| crystal | space group | theory | remark | result | lab value |
|---|---|---|---|---|---|
| monoclinic PaK3O4 | P2/c, No. 13 | HSE06 | - | calculated smallest valence-to-conduction band separation at the same k-point 5.29 eV; calculated energy gap including spin-orbit interaction 5.02 eV; calculated direct gap E_g,dir with spin-orbit coupling included 5.08 eV | - |
| low-temperature monoclinic BiPO4 | - | HSE06 | - | calculated smallest valence-to-conduction band separation at the same k-point 5.42 eV; calculated energy gap including spin-orbit interaction 4.62 eV; calculated direct gap E_g,dir with spin-orbit coupling included 4.71 eV | band gap = 3.87 eV (powder, diffuse reflectance) |
| monoclinic Cu2Rb3CsP2 | Pm, No. 6 | HSE06 | - | calculated smallest valence-to-conduction band separation at the same k-point 1.70 eV; calculated energy gap including spin-orbit interaction 1.69 eV | - |
| NdCrOS2 | C2/m | HSE06 | 4f levels left out | calculated smallest valence-to-conduction band separation at the same k-point 1.98 eV | - |
| Zn2CoTeO6 | C2/c | HSE06 | - | calculated smallest valence-to-conduction band separation at the same k-point 2.31 eV; calculated energy gap including spin-orbit interaction 2.31 eV | - |
| monoclinic HfSc2Rb2S6 | C2/m, No. 12 | HSE06 | - | calculated smallest valence-to-conduction band separation at the same k-point 3.23 eV; calculated energy gap including spin-orbit interaction 2.55 eV; calculated direct gap E_g,dir with spin-orbit coupling included 3.23 eV | - |
| trigonal TiPtPbO6 | P-31c, No. 163 | HSE06 | - | calculated smallest valence-to-conduction band separation at the same k-point 1.77 eV; calculated energy gap including spin-orbit interaction 1.68 eV; calculated direct gap E_g,dir with spin-orbit coupling included 1.68 eV | - |
| monoclinic CeCs2Cl4F2 | C2/m, No. 12 | HSE06 | - | calculated smallest valence-to-conduction band separation at the same k-point 3.41 eV; calculated energy gap including spin-orbit interaction 3.34 eV | - |
| cubic double perovskite WCdSr2O6 | Fm-3m, No. 225 | HSE06 | - | calculated smallest valence-to-conduction band separation at the same k-point 4.65 eV; calculated energy gap including spin-orbit interaction 4.37 eV; calculated direct gap E_g,dir with spin-orbit coupling included 4.45 eV | - |
| monoclinic Ca2MgB2O6 | C2/m, No. 12 | HSE06 | - | calculated smallest valence-to-conduction band separation at the same k-point 6.30 eV; calculated energy gap including spin-orbit interaction 6.26 eV | - |
| Ca2HfZrN4 | P2/m | HSE06 | - | calculated smallest valence-to-conduction band separation at the same k-point 1.41 eV; calculated energy gap including spin-orbit interaction 1.37 eV; calculated direct gap E_g,dir with spin-orbit coupling included 1.39 eV | - |
| monoclinic RuBrCl6 | C2/c, No. 15 | r2SCAN+rVV10 | - | calculated smallest valence-to-conduction band separation at the same k-point 0.76 eV | - |
| orthorhombic Si2Se | Cmcm, No. 63 | HSE06 | - | calculated smallest valence-to-conduction band separation at the same k-point 0.50 eV; calculated energy gap including spin-orbit interaction 0.49 eV; calculated direct gap E_g,dir with spin-orbit coupling included 0.49 eV | - |
| monoclinic ZnTeO4 | C2/c, No. 15 | HSE06 | - | calculated smallest valence-to-conduction band separation at the same k-point 3.50 eV; calculated energy gap including spin-orbit interaction 3.47 eV; calculated direct gap E_g,dir with spin-orbit coupling included 3.50 eV | - |
| monoclinic Ir3SrBa2O12 | Cm, No. 8 | HSE06 | - | calculated smallest valence-to-conduction band separation at the same k-point 0.31 eV | - |
| CeVO4 | I41/amd | HSE06 | - | calculated smallest valence-to-conduction band separation at the same k-point 2.04 eV | band gap = 1.8 eV (powder, diffuse reflectance) |
| trigonal PtCoF6 | P-31c, No. 163 | HSE06 | - | calculated smallest valence-to-conduction band separation at the same k-point 3.42 eV; calculated energy gap including spin-orbit interaction 3.30 eV | - |
| cubic TaKF6 | Fm-3m, No. 225 | HSE06 | - | calculated smallest valence-to-conduction band separation at the same k-point 8.79 eV; calculated energy gap including spin-orbit interaction 8.64 eV; calculated direct gap E_g,dir with spin-orbit coupling included 8.64 eV | - |
| tetragonal SnMgAg2S4 | P-42m, No. 111 | HSE06 | - | calculated smallest valence-to-conduction band separation at the same k-point 1.59 eV; calculated energy gap including spin-orbit interaction 1.58 eV; calculated direct gap E_g,dir with spin-orbit coupling included 1.58 eV | - |
| rhombohedral SiAsCl | R3m, No. 160 | HSE06 | - | calculated smallest valence-to-conduction band separation at the same k-point 3.23 eV; calculated energy gap including spin-orbit interaction 2.59 eV | - |
| orthorhombic VScO4 | Cmcm, No. 63 | HSE06 | - | calculated smallest valence-to-conduction band separation at the same k-point 4.64 eV; calculated energy gap including spin-orbit interaction 4.63 eV | VScO4 (I41/amd): optical gap = 3.49 eV (77 K, lowest band of the luminescence excitation spectrum) |
| monoclinic HfBaGe2O7 | C2, No. 5 | r2SCAN | - | calculated smallest valence-to-conduction band separation at the same k-point 4.41 eV; calculated energy gap including spin-orbit interaction 4.35 eV | - |
| Ca5Ge3O11 | P-1 | HSE06 | - | calculated smallest valence-to-conduction band separation at the same k-point 5.19 eV; calculated energy gap including spin-orbit interaction 5.19 eV | - |
| trigonal Pu2MnBa3O9 | P321, No. 150 | r2SCAN+U | - | calculated smallest valence-to-conduction band separation at the same k-point 1.10 eV; calculated energy gap including spin-orbit interaction 1.04 eV | - |
| C17H15BrO | C2 | r2SCAN+rVV10 | - | calculated smallest valence-to-conduction band separation at the same k-point 3.90 eV | - |
| Cu2Te2O5Cl2 | P-4 | HSE06 | - | calculated smallest valence-to-conduction band separation at the same k-point 3.48 eV; calculated energy gap including spin-orbit interaction 3.40 eV | - |
| tetragonal SnZnSb2 | P-4m2, No. 115 | HSE06 | - | calculated smallest valence-to-conduction band separation at the same k-point 0.28 eV; calculated energy gap including spin-orbit interaction 0.00 eV | SnZnSb2 (I-42d): band gap = 0.4 eV; SnZnSb2 (chalcopyrite, I-42d): band gap = 0.4 eV (298 K) |
| monoclinic LaSiTe3 | P21/c, No. 14 | r2SCAN+rVV10 | - | calculated smallest valence-to-conduction band separation at the same k-point 1.83 eV; calculated energy gap including spin-orbit interaction 1.46 eV | - |
| KCu4MgV3O13 | P21/m | r2SCAN | - | calculated smallest valence-to-conduction band separation at the same k-point 1.04 eV | - |
| trigonal GaHgBr | P3m1, No. 156 | HSE06 | - | calculated smallest valence-to-conduction band separation at the same k-point 1.64 eV; calculated energy gap including spin-orbit interaction 0.00 eV | - |
| orthorhombic PaCuNaS3 | Cmcm, No. 63 | HSE06 | - | calculated smallest valence-to-conduction band separation at the same k-point 2.05 eV | - |
| trigonal NbSrSbO6 | P-31c, No. 163 | HSE06 | - | calculated smallest valence-to-conduction band separation at the same k-point 4.53 eV; calculated energy gap including spin-orbit interaction 4.43 eV; calculated direct gap E_g,dir with spin-orbit coupling included 4.51 eV | - |